DFT results

[PBEsol] alpha-PbO2 (Pbcn), -2.4% uniaxial strain along [100]: V/N = 13.7 Å^3/atom [experiment: unstrained PbO2 (Pbcn): volume 13.49 Å³/atom (diffraction)]
[PBEsol] Ta₂NaKO₆ (Amm2), under 10 GPa: V/N = 12.0 Å^3/atom
[r²SCAN] Sn₄Cu₂Ni (R3̄m), biaxial ε∥ = -1.5%, (0001) plane: V/N = 19.2 Å^3/atom
[PBEsol] W₄Nb₂TaNi (C2/m), biaxial ε∥ = -3%, (001) plane: V/N = 15.3 Å^3/atom
[optPBE-vdW] W₅Nb₂ (R3̄m): V/N = 16.7 Å^3/atom
[HSE06] InSb (Pmna), [001] axis strained uniaxially by +1.5%: V/N = 28.3 Å^3/atom [experiment: unstrained InSb (F-43m): volume 33.85 Å³/atom (diffraction)]
[PBEsol] Lu₂S₃ (Pnma), [001] axis strained uniaxially by -1%: V/N = 19.5 Å^3/atom
[SevenNet-l3i5 (machine-learned potential)] GaMnGe (P4/nmm), biaxial ε∥ = -1%, (001) plane: V/N = 15.1 Å^3/atom
[PET-OMAD-S (machine-learned potential)] NiY₆Ge₂ (P6̄2m), biaxial ε∥ = +2%, (101̄0) plane: V/N = 24.6 Å^3/atom
[r²SCAN] CuV₃Ti₂ (R3̄m): V/N = 14.3 Å^3/atom
[PBEsol] Sn₂SrBa₃O₆ (P3̄m1): V/N = 19.5 Å^3/atom
[PET-OMAD-S (machine-learned potential)] Bi₂AgS₃Cl (P2₁/m), biaxial ε∥ = -2%, (001) plane: V/N = 22.2 Å^3/atom [experiment: unstrained Bi2AgS3Cl (P21/m): volume 23.39 Å³/atom (diffraction)]
[r²SCAN+D3(BJ)] C11H8BrN3O (P-1), at 1 GPa: V/N = 9.8 Å^3/atom [experiment: C11H8BrN3O (P-1) at ambient pressure: volume 11.07 Å³/atom (298 K, diffraction)]
[PBEsol] Ta₄BaC₆ (P4/mmm), [110] axis strained uniaxially by -1%: V/N = 14.8 Å^3/atom
[PET-OMat-S (machine-learned potential)] IrRu (I41/amd): V/N = 14.1 Å^3/atom
[LDA] Ga₃CoSc₃Ge₂ (P6̄2m): V/N = 15.9 Å^3/atom
[HSE06+D3(BJ)] C₁₀H₁₆N₄O₄ (P2₁/c), under 2 GPa: V/N = 8.4 Å^3/atom [experiment: C10H16N4O4 (P21/c) at ambient pressure: volume 9.47 Å³/atom (100 K, diffraction)]
[PBEsol] CrMo₆Nb (Cmmm): V/N = 15.1 Å^3/atom
[SCAN] Al₂STe₂ (Imm2): V/N = 29.3 Å^3/atom
[r²SCAN] Al₂FeLa₃O₉ (Cmmm), [010] axis strained uniaxially by -1.6%: V/N = 11.1 Å^3/atom
[HSE06] β-BeO, [100] axis strained uniaxially by -3%: V/N = 7.0 Å^3/atom [experiment: unstrained BeO (P42/mnm): volume 6.97 Å³/atom (diffraction)]
[rev-vdW-DF2] SnGeO₃ (P3̄1m): V/N = 13.5 Å^3/atom
[MACE-MPA-0 (machine-learned potential)] Al₃Ru (P6₃/mmc), biaxial ε∥ = -1%, (112̄0) plane: V/N = 15.1 Å^3/atom
[PET-OMAD-S (machine-learned potential)] BiNiPbF (P4/nmm): V/N = 20.1 Å^3/atom
[r²SCAN] In3B2Sb5 (I-4m2): V/N = 27.6 Å^3/atom
[SevenNet-0+D3(BJ) (machine-learned potential)] C₁₀H₁₆O₅ (P1), under 2 GPa: V/N = 7.5 Å^3/atom
[HSE06] GeHfO₃ (Pm3̄m): V/N = 13.5 Å^3/atom
[HSE06] 4H-ZnS, [11̄00] axis strained uniaxially by -1%: V/N = 20.0 Å^3/atom [experiment: unstrained ZnS (4-layer polytype, P63mc): volume 19.81 Å³/atom (diffraction)]
[r²SCAN] CdCu₂GeSe₂Te₂ (C2), biaxial ε∥ = -2.4%, (010) plane: V/N = 25.3 Å^3/atom
[SevenNet-0 (machine-learned potential)] CrTi₅N₆ (C2/m) (remark: not the ground state): V/N = 9.5 Å^3/atom
[HSE06] Na2Ge4O9 (Pca21): V/N = 12.3 Å^3/atom [experiment: Na2Ge4O9 (P-3c1): volume 11.96 Å³/atom (295 K, diffraction)]
[OFR2] AlIn₃N₂As₂ (Pmm2): V/N = 19.6 Å^3/atom